First-principles data

formula	space group	case	theory	remark	result	experiment
B2 ScPd	-	-	r2SCAN	-	energy of formation -0.91 eV/atom	formation enthalpy = -178 kJ/mol (give or take 0.023, by direct synthesis calorimetry)
Ba2SiTe4	P2_1/m, #11	-	r2SCAN + SOC	-	undoped Seebeck coefficient (600 K) 222 μV/K; undoped Seebeck coefficient (900 K) 137 μV/K	-
Ca2ZrSnO6	R3, #146	free carriers (electrons)	HSE06 + SOC	-	highest power factor over relaxation time (300 K) 12 ×10¹⁰ W/(m K² s); highest power factor over relaxation time (600 K) 32 ×10¹⁰ W/(m K² s); highest power factor over relaxation time (900 K) 50 ×10¹⁰ W/(m K² s)	-
CuCdF4	I4/mcm, #140	-	r2SCAN and HSE06	-	strongest infrared line 457 cm-1; strongest infrared line's intensity 326 km/mol; total infrared intensity 1219 km/mol; highest polar longitudinal frequency 557 cm-1	-
SnBrCl	Pnma, #62	p-type conduction	r2SCAN + SOC	-	Seebeck coefficient at 900 K (doping 1e+18 per cm³) 787 μV/K; Seebeck coefficient at 900 K (doping 1e+19 per cm³) 588 μV/K; Seebeck coefficient at 900 K (doping 1e+20 per cm³) 390 μV/K; Seebeck coefficient at 900 K (doping 1e+21 per cm³) 195 μV/K	-
LaCo2GeP	I4mm	-	PBEsol	-	resistivity at 300 K (a) 45 μΩ cm; resistivity at 300 K (c) 15 μΩ cm	-
In3AsTeSe2	Cm	electrons	r2SCAN + SOC	The undoped crystal's own electrons and holes change the coefficient by 10 μV/K or more up to 10¹⁸ per cm³ at 900 K, and the second set's often at heavier doping and lower temperature too. Those values hang on the gap, and on giving electrons and holes the same relaxation time. r2SCAN usually makes a gap too narrow. HSE06 gives these bands a gap of 1.10 eV	highest power factor over relaxation time (with a coefficient of at least 100 microvolt per K, 600 K) 3.5 ×10¹⁰ W/(m K² s); highest power factor over relaxation time (with a coefficient of at least 100 microvolt per K, 900 K) 10 ×10¹⁰ W/(m K² s)	-
double perovskite K2NaAlH6	-	-	r2SCAN	-	mean phonon frequency (K) 122 cm-1; mean phonon frequency (Na) 174 cm-1; mean phonon frequency (Al) 286 cm-1; mean phonon frequency (H) 931 cm-1	-